Computed values

According to LDA, SnSi3O8 (C2) has a V/N of 14.2 A^3/atom.
According to rev-vdW-DF2, Sn₇ZnO₈ (Cm) has a V/N of 17.1 A^3/atom.
At the GGA-PBEsol level, orthorhombic Ru₂Si₃ shows a V/N of 13.6 A^3/atom. In experiments on it, the volume is 13.45 Å³/atom (diffraction).
At the MACE-MPA-0 (machine-learned potential) level, GeHfO3 (Amm2) shows a V/N of 14.2 A^3/atom.
According to GGA-PBEsol, WMoN2 (Imm2) (+0.8% biaxial strain in the (010) plane) has a V/N of 10.0 A^3/atom.
According to SevenNet-0 (machine-learned potential), Mn₂IrNi (C2/m) has a V/N of 11.6 A^3/atom.
According to GGA-PBEsol, TaZrMo4 (F-43m) (at 10 GPa) has a V/N of 16.5 A^3/atom.
According to GGA-PBEsol, EuPb₃ (P4/mmm) has a V/N of 28.5 A^3/atom. When EuPb3 (Pm-3m) is measured, the volume is 29.74 Å³/atom (diffraction).
At the r²SCAN level, Ga4NPAs2 (I-4) shows a V/N of 18.7 A^3/atom.
According to GGA-PBEsol, rutile TiO₂ (P4₂/mnm) ((001) plane strained biaxially by -2%) has a V/N of 10.1 A^3/atom. As measured, unstrained TiO2 (P42/mnm) has a volume of 10.41 Å³/atom (diffraction).
According to r2SCAN+rVV10, TiTaNb₅N₇ (I4mm) (under an applied pressure of 8 GPa) has a V/N of 10.5 A^3/atom.
At the GGA-PBE level, PdO (Fm3̄m) shows a V/N of 11.7 A^3/atom. Experiment gives PdO (P42/mmc) a volume of 12.23 Å³/atom (diffraction).
According to GGA-PBEsol, CaVAsO₆ (Cm) ((001) plane strained biaxially by +1%) has a V/N of 14.7 A^3/atom.
At the revPBE level, ordered Cd₀.₅Hg₀.₅S₀.₅Se₀.₅ (R3m) shows a V/N of 28.4 A^3/atom.
At the WC level, W₂MoSi₆ (C222) shows a V/N of 13.4 A^3/atom.
At the r²SCAN level, Bi₂O₃ (P3̄m1) shows a V/N of 15.3 A^3/atom. In the lab, Bi2O3 (P-421c) shows a volume of 16.91 Å³/atom (diffraction).
At the MACE-MPA-0 (machine-learned potential) level, Mg8S4Se3Te (P3m1) shows a V/N of 26.0 A^3/atom.
According to MACE-MPA-0 (machine-learned potential), Ba2ZrSnO6 (P4/mmm) has a V/N of 15.0 A^3/atom.
At the SevenNet-0 (machine-learned potential) level, In₃P₂Sb (P3m1) shows a V/N of 29.6 A^3/atom.
According to PET-OMat-S (machine-learned potential), MnFe₃Pd₄ (I4/mmm) has a V/N of 14.1 A^3/atom.
At the GGA-PBE level, Ga2PCl (Pmn21) shows a V/N of 21.1 A^3/atom.
According to r²SCAN, double perovskite LiSr₂ReO₆ (Fm3̄m) (uniaxial strain ε = +3% along [111]) has a V/N of 12.3 A^3/atom.
At the GGA-PBEsol level, rutile SnO₂ shows a V/N of 12.2 A^3/atom. Experiment gives it a volume of 11.91 Å³/atom (diffraction).
At the rVV10 level, ordered PbS₀.₅Se₀.₅ (Pmmn) (under an applied pressure of 1.5 GPa) shows a V/N of 28.1 A^3/atom.